How well do first-principles methods describe SnAu (P63/mmc)?

### Lattice constant a
| source | value | notes |
|---|---|---|
| GGA-PBEsol | 4.741 Å | calculated |
| measured | 4.35 Å | NiAs type (B8) |

### Lattice constant c
| source | value | notes |
|---|---|---|
| GGA-PBEsol | 5.533 Å | calculated |
| measured | 5.55 Å | NiAs type (B8) |

### Formation energy
| source | value | notes |
|---|---|---|
| GGA-PBEsol | -0.037 eV/atom | calculated |
| r2SCAN+SOC | -0.006 eV/atom | calculated |
| WC | -0.061 eV/atom | calculated |
| GGA-PBE | -0.022 eV/atom | calculated |
| MACE-MPA-0 (machine-learned potential) | -0.07 eV/atom | calculated |
| measured | -30.5 kJ/mol, or -0.158 eV per atom | formation enthalpy, at 273 K, by metal solution calorimetry |